DFT results

formula & space group & case & theory & remark & atomic volume [A^3/atom] & observed \\
\hline
Y2InN3 & Immm & - & PET-OMat-S (machine-learned potential) & - & 14.2 & - \\
Ti3Ta3Al2C4 & P3m1 & - & SevenNet-l3i5 (machine-learned potential) & - & 13.1 & - \\
AlInSb$_{2}$ & P$\bar{4}$m2 & - & PBE+D3 & - & 32.8 & - \\
Mo4S4Se3Te & P3m1 & - & GFN1-xTB (tight binding) & doubtful: it relaxed to a cell whose proportions differ from the given one's by over 8% & 18.8 & - \\
Cu$_{2}$In$_{3}$Sn & Amm2 & under 1.5 GPa pressure & r2SCAN meta-GGA & - & 20.4 & - \\
MnFe$_{3}$ & P4/mmm & - & DFT (PBE) & - & 11.3 & - \\
O'3-NaNiO$_{2}$ & C2/m & (001) plane strained biaxially by -1.2% & r2SCAN meta-GGA & - & 9.6 & unstrained NaNiO2 (C2/m): volume = 9.98 Å³/atom (diffraction) \\
Ba2ZrSnO6 & P4/mmm & +2.4% biaxial strain in the (001) plane & rigid-ion Morse (force field) & - & 14.9 & - \\
ScNbCo$_{2}$Bi$_{2}$ & R3m & - & DFT (PBEsol) & - & 18.8 & - \\
GaAl$_{5}$P$_{3}$As$_{3}$ & P3m1 & - & rev-vdW-DF2 & - & 22.2 & - \\
rock-salt BaO & Fm-3m & at 2 GPa & PET-MAD-S 1.6+D3(BJ) (machine-learned potential) & - & 20.5 & - \\
PbHg$_{2}$SeTe$_{2}$ & Imm2 & - & r2SCAN meta-GGA & - & 37.1 & - \\
Ni5Al3 & Cmmm & -2% biaxial strain in the (001) plane & PET-OMat-S (machine-learned potential) & - & 11.4 & - \\
Ni$_{3}$Ag$_{3}$Sn$_{2}$ & R3m & - & DFT-LDA & - & 14.8 & - \\
CoNi$_{4}$Si$_{10}$ & I4/m & (001) plane strained biaxially by +2% & MACE-MPA-0 (machine-learned potential) & - & 13.5 & - \\
KEuPd$_{5}$Zn$_{5}$ & Cmm2 & - & DFT (PBEsol) & - & 17.6 & - \\